DFT results

r²SCAN run on SrAuF in P4/nmm finished: magnetization M = 0.0 μB per atom
HSE06 run on cubic CsSrCl3 in Pm-3m finished: computed direct gap E_g^dir = 6.60 eV
r²SCANh run on KCuTh(CN2)3 in P6_3 finished: computed direct gap E_g^dir = 3.49 eV, computed E_g (with SOC) = 3.38 eV, mass density = 3.87 g/cc, signed distance to the hull of all other phases (positive above) = 9 meV atom⁻¹
r²SCAN run on Li2MnTl in Fm-3m finished: mass density = 6.69 g/cc, cohesive energy (E_coh) = 2.20 eV/atom, density of states at the Fermi energy = 0.215 per eV per atom
r²SCAN+U run on Ti7F27 in C2 finished: mass density = 2.07 g/cc, signed distance to the hull of all other phases (positive above) = 25 meV atom⁻¹
r²SCAN run on Be3Al4O9 in Cm finished: magnetization M = 0.0 μB per atom
r²SCAN+rVV10 run on tellurium dioxide in P4_2/ncm finished: mass density = 5.18 g/cc, signed distance to the hull of all other phases (positive above) = 31 meV atom⁻¹, cohesive energy (E_coh) = 3.82 eV/atom; vs measured: TeO2 (P41212): cohesive energy 3.57 eV per atom (heats of formation); TeO2 (paratellurite, P41212): density 5.9 g/cm³ (single crystal, 293 K)
HSE06 run on Pb2OI2 in C2/m finished: computed band gap = 2.8 eV
r²SCAN run on Li2CdSnS4 in Pc finished: E_form = -1.0 eV/atom
a Pourbaix diagram (r²SCAN+U, with tabulated energies of ions and oxides) run on Sr2NiRhO6 in I4/m, pH: 14 finished: Pourbaix decomposition energy at pH 14 and 1.6 V = 0.08 eV/atom, mole fraction of constituent elements other than O and H leached or evolved as gas at 1.6 V, pH 14 = 50 %, volume of O-bearing solid corrosion products normalized to the volume of material consumed (pH 14, 1.6 V) = 0.5
r²SCAN+rVV10 run on Cu3SbSe3 in Pnma finished: computed band gap = 0.7 eV; vs measured: optical gap 0.95 eV (roughly, from a Tauc plot for an indirect gap, at room temperature, by optical absorption, on a powder)
GGA-PBE run on strontium nitride iodide in R-3m finished: magnetization M = 0.0 μB per atom